DFT results

When polar orthorhombic (Pca21) Hf0.5Zr0.5O2 with Ni on 6.25% of the cation sites and compensating vacancies on 3.12% of the O sites (stress-free, one quasi-random Hf15Zr15Ni2O62 cell, single domain, axis 1 the long one and 3 along the polarization as counted from fluorite) is calculated with r2SCAN+rVV10, the clamped-ion piezoelectric constant e33 is 0.55 C/m², the internal-strain part of the piezoelectric constant e33 is -1.40 C/m² and the clamped-ion elastic constant C33 is 437 GPa.
We ran r2SCAN ΔSCF on r2SCAN+rVV10 geometries on a C atom (in C3H9Si; bonded to 3 H and Si, and to Mo of the surface; one of 2 alike) of reacted SiMe3Cl (split into C3H9Si (on Mo) and Cl (on Mo)) on bare Mo(110) (coverage 0.89 per nm²) (remark: not checked against measurements; other products may be lower) and found that its core-level C 1s binding-energy shift (relative to C bonded to 3 H and Si in gaseous SiMe3Cl, after adding the adsorbate-free surface's work function) is -1.55 eV, its initial-state part of the C 1s shift (relative to C bonded to 3 H and Si in gaseous SiMe3Cl, after adding the adsorbate-free surface's work function) is 1.31 eV and its final-state (screening) part of the C 1s shift (relative to C bonded to 3 H and Si in gaseous SiMe3Cl, after adding the adsorbate-free surface's work function) is -2.86 eV.
We ran DD-PBE0 on a single H trapped at an O vacancy in amorphous Ga–Zn–O with an Ga:Zn cation ratio of 1:5 (mean over sites) (remark: a learned potential made the glass; not checked against measurements; leaves out levels buried in the valence band, so may be too shallow; some of its traps are shallow in r2SCAN, and may ionise in a larger cell) and found that its filled Kohn-Sham defect level relative to the conduction band minimum (charge -1) is -1.92 eV.
We ran optB88-vdW//rev-vdW-DF2 on loss of one O atom from adsorbed CH3C(O)CC(CH3)O to the surface, forming CH3CCC(CH3)O* and O*, on Al-terminated RuAl(100) (remark: the same calculation in rev-vdW-DF2 missed its lab check) and found that its activation barrier from the adsorbed reactant is 1.02 eV.
We ran LAK ΔSCF on r2SCAN geometries on an O atom (bonded to 3 Al at 1.85 to 2.10 Å and 1 W at 2.11 Å; 2.1 Å into the amorphous Al2O3 from the electrode's outer plane) in a stack of W(110)–amorphous Al2O3–W(110) junction with O added at an areal density of 6.2 nm⁻² (remark: atoms' shifts narrowly missed their lab check; one small model of the interface; the stack has a lower, rebuilt form; the shift's zero is unsure by a few tenths of an eV) and found that its core-level O 1s binding-energy shift (relative to the mean line 3 to 5.5 Å from the metal in the amorphous Al2O3) is -1.11 eV.
We ran r2SCAN+rVV10//rev-vdW-DF2 on the reaction 13/6 TaSi2(s) + Ta(CH3O)5(g) → 5/2 SiO2(s) + 11/6 SiC(s) + 19/6 TaC(s) + 15/2 H2(g) (remark: this method missed its lab check, putting depositions too far uphill) and found that its electronic reaction energy is -9.65 eV, its reaction free energy with each gas at 1 bar (200 °C) is -13.92 eV, its reaction free energy with each gas at 1 bar (300 °C) is -14.48 eV and its reaction free energy with each gas at 1 bar (400 °C) is -15.05 eV.
Experiment gives Mo2IrB2 (Pnnm) a = 7.356, b = 9.422, c = 3.231 Å (diffraction, on the paper's own axes). When Mo2IrB2 (Pnnm, #58) (axes c < a < b) is calculated with r2SCAN, the lattice constant a is 7.354 Å, the lattice constant b is 9.398 Å and the lattice constant c is 3.239 Å.
When gaseous Ru(EtCp)Me(CO) (name: carbonyl(ethylcyclopentadienyl)(methyl)ruthenium) is calculated with ωB97M-V without VV10//ωB97X-D3(BJ), the dipole moment is 2.70 D.
When an O atom (bonded to 1 In, 1 Ga and 2 Zn; 3.67 Å from the defect) at an O vacancy (charge +2; the missing O was bonded to 2 Ga and 1 Zn; nearest metals Ga at 1.8 Å, Zn at 2.0 Å, Ga at 2.7 Å, Zn at 3.0 Å and Zn at 3.5 Å) in amorphous oxide with a metal composition of In:Ga:Zn = 1:3:6 is calculated with r2SCAN (remark: not checked against measurements; a learned potential made the glass; includes a lasting rearrangement of the glass; without the cell's charged background, about 0.2 eV higher per unit of positive charge; with the core hole its sign may differ), the initial-state O 1s binding-energy shift (relative to its element's mean in the defect-free film) is -0.39 eV and the initial-state O 1s binding-energy shift (relative to the same atom without the defect) is -0.12 eV.
When a surface Si atom (bonded to Cl and 3 Si, and to N of the adsorbate; 1.8 Å below the adsorbate-free surface's top heavy atom) beside intact adsorbed BuNH2 on Cl/Si(100)-(2×1) (1 ML, one Cl per dimer atom) (coverage 0.85 per nm²) is calculated with r2SCAN ΔSCF on r2SCAN+rVV10 geometries, the core-level Si 2p3/2 binding energy (from the vacuum level of the adsorbate-free surface, calibrated to one measured line) is 106.17 eV, the core-level Si 2p3/2 binding-energy shift (relative to the substrate's own line) is 1.24 eV, the initial-state part of the Si 2p3/2 shift (relative to the substrate's own line) is 1.05 eV and the final-state (screening) part of the Si 2p3/2 shift (relative to the substrate's own line) is 0.19 eV.
We ran LAK on r2SCAN geometries on a Zn atom (neighbours O at 1.92, 1.99, 2.01 and 2.01 Å; H at 1.76 Å; nearest metal Zn at 2.79 Å; 1.76 Å from the defect) at interstitial H (charge 0; as H on metal; nearest metals Zn at 1.7 Å, Zn at 1.8 Å, In at 2.4 Å, Zn at 2.5 Å and In at 3.2 Å) in InGaZnO4 in the amorphous phase (remark: a learned potential made the glass; this form is never the stable one in HSE06) and found that its net s spin on the atom (in its PAW sphere) is -0.010 electrons, its net p spin on the atom (in its PAW sphere) is -0.005 electrons and its net d spin on the atom (in its PAW sphere) is 0.073 electrons.
When electron attachment to an isolated RhO(OH)2 molecule with dissociation into neutral RhO(OH) and the OH⁻ anion is calculated with r2SCAN-D4//ωB97X-D3(BJ) (remark: not checked against measurements), the thermochemical threshold energy at 0 K is 1.73 eV.